Calculated properties

orthorhombic Hf1 O8 Si1 Ti2(010) surface (Cmm2), thickness t = 9.7 Å
functional: HISS+SOC
remark: doubtful: it includes the strain energy of another functional's geometry
γ_surf: 1.1 J/m2

monoclinic Br4 Mn1 Pb1 (P2/m), 2D slab, 1-layer
functional: HSE06+D3
total magnetic moment per atom: 0.8 μB per atom

trigonal Al5 As1 In1 Sb5 (P3m1)
functional: DFT (r2SCAN)
lattice constant a: 4.363 Å
c: 21.31 Å

Cu1 Pt2, (0001)-oriented slab, around 13 angstroms thick, outermost platinum swapped out for nickel
functional: PBEsol+DMFT
calculated band gap: 0.0 eV

trigonal Hg3 S2 Se4 Zn3 (P3m1)
functional: PBEsol+D3(BJ)
calculated energy separation between the highest filled and lowest empty states: 0.041 eV

tetragonal Cu2 Ga1 Ge1 La1 (P4/nmm)
functional: DFT (PBEsol)
bulk elastic modulus: 104 GPa

monoclinic Pt5 Rh1 Zn6 (P2/m), neutral platinum monovacancy (V(Pt)) (next to 4 Pt and 8 Zn), 24-atom simulation cell, with respect to the elemental phases
functional: DFT (r2SCAN)
energy of formation: 1.3 eV

tetragonal B1 Co1 Rh2 Sc1 (P4/mmm), substitutional manganese on the rhodium site (Mn(Rh)), sublattice concentration 1/12
functional: BEEF-vdW
electronic DOS in a window of about ±0.4 eV centered on the Fermi energy: 0.486 states/eV per atom
DOS spin polarization near EF: -52.39 %
net magnetic moment of the simulation cell (spin only): 7.762 μB
largest atomic spin magnetic moment: 2.487 μB

monoclinic Hg1 In2 Se2 Te2 (C2)
functional: DFT (r2SCAN)
calculated largest eigenvalue gap in the neighborhood of the Fermi level: 0.844 eV
calculated energy separation between the highest filled and lowest empty states: 0.844 eV

tetragonal Au1 Hf1 In1(110) surface (I4/mmm), thickness t = 9.5 Å
functional: DFT (r2SCAN)
electronic DOS in a window of about ±0.2 eV centered on the Fermi energy: 0.450 states/eV per atom

I2 O1 Ta1, neutral tantalum monovacancy (V(Ta)) in a sheet, simulation box of 32 atoms
functional: r²SCAN+D3(BJ)-ATM
net magnetic moment of the simulation cell (spin only): 1 μB
largest atomic spin magnetic moment: 0.111 μB

monoclinic Ag2 Al1 Co3 (C2/m)
functional: EAM (force field)
cell volume per atom: 14 Å3/atom

hexagonal Sn1 Yb1 Zn1(10-10) surface (P63mc), thickness t = 8.0 Å
functional: DFT (PBEsol)
γ_surf: 1.3 J/m2

cubic Ba1 In1 Pt4 (F-43m)
functional: mBEEF
remark: doubtful
electronic DOS in a window of about ±0.4 eV centered on the Fermi energy: 0.348 states/eV per atom

2H-SnS2 (P-3m1), neutral sulfur-on-tin antisite (S(Sn)), 27-atom cell, Sn-rich growth conditions
functional: DFT (LDA)
remark: doubtful: it includes the strain energy of another functional's geometry
energy of formation: 3.1 eV

IrCu7 (Fm-3m), neutral C interstitial, 32-atom cell, Cu-rich
functional: SOGGA
remark: doubtful: it includes the strain energy of another functional's geometry
energy of formation: 1.4 eV

tetragonal Al1 Fe5 Si4(110) surface (P4/mmm), thickness t = 7.8 Å
functional: hybrid DFT (HSE06)
remark: doubtful: it includes the strain energy of another functional's geometry
γ_surf: 2.6 J/m2

monoclinic Ca1 Co1 F5 (C2/c), substitutional strontium on the calcium site (Sr(Ca)), sublattice concentration 1/4
functional: hybrid DFT (HSE06)
remark: not the ground state
calculated largest eigenvalue gap in the neighborhood of the Fermi level: 4.105 eV
calculated energy separation between the highest filled and lowest empty states: 4.105 eV
net magnetic moment of the simulation cell (spin only): 16 μB
largest atomic spin magnetic moment: 3.291 μB

monoclinic Ca8 Mg2 Rh1(001) surface (C2/m), thickness t = 20.1 Å
functional: DFT (LDA)
remark: doubtful: it includes the strain energy of another functional's geometry
γ_surf: 0.6 J/m2

monoclinic Al2 As3 Cd3 Ga1 Se3 (Cm)
functional: DFT (PBEsol)
aggregate compressional wave velocity VP: 4.353 km/s
S-wave velocity of the polycrystalline material: 2.284 km/s
Debye temperature derived from elastic moduli: 259.4 K

tetragonal Ag1 Hf1 Zn1(100) surface (P4/nmm), thickness t = 7.8 Å
functional: DFT (PBEsol)
electronic DOS in a window of about ±0.2 eV centered on the Fermi energy: 0.839 states/eV per atom

NiCr2Te4 (I41/amd), Ge substituting for Cr, 1 in 8
functional: DFT (PBEsol)
lattice constant a: 7.717 Å
c: 10.88 Å
average distance from the dopant site to its 6 nearest neighbors: 2.816 Å
relative change in volume per atom: 0.895 %

GeSi5C5Sn (Pm)
functional: r²SCAN+SOC
electronic DOS in a window of about ±0.4 eV centered on the Fermi energy: 0.072 states/eV per atom

hexagonal O4 Si1 Sn1 (P63)
functional: DFT (PBEsol)
ΔEf: -2.0 eV per atom

monoclinic F4 Mg1 Mn1(001) surface (C2/c), thickness t = 3.6 Å
functional: DFT (r2SCAN)
γ_surf: 0.6 J/m2

Heusler MnFe2Ge
functional: hybrid DFT (HSE06)
remark: doubtful: it includes the strain energy of another functional's geometry
ΔEf: 0.4 eV per atom

hexagonal Au1 Si1 Sr1 (P-6m2), substitutional lithium on the gold site (Li(Au)), sublattice concentration 1/8
functional: DFT (PBEsol)
energy of substitution: 1.4 eV

orthorhombic Al4 Ni1 Pt1 Ru2 (Pmm2)
functional: DFT (LDA)
electronic DOS in a window of about ±0.4 eV centered on the Fermi energy: 0.295 states/eV per atom

rhombohedral Br1 Eu2 P1(10-10) surface (R-3m), thickness t = 3.6 Å
functional: HSEsol
largest atomic spin magnetic moment: 6.987 μB

monoclinic O6 Ta2 V1 (C2/m)
functional: DFT (r2SCAN)
cell volume per atom: 13 Å3/atom
lab value: O6 Ta2 V1 (P42/mnm): volume = 11.05 Å³/atom (diffraction)

2H-NbS2
functional: PBEsol+DMFT
maximum long-time d-shell magnetic moment in the paramagnetic phase: 0.232 μB
largest instantaneous d-shell magnetic moment: 1.692 μB

Cu2CdGeSeS3 (Cm)
functional: DFT (PBEsol)
remark: doubtful: the gap is so narrow that the bands may be inverted
directionally averaged hole effective mass (harmonic mean): 0.575 mₑ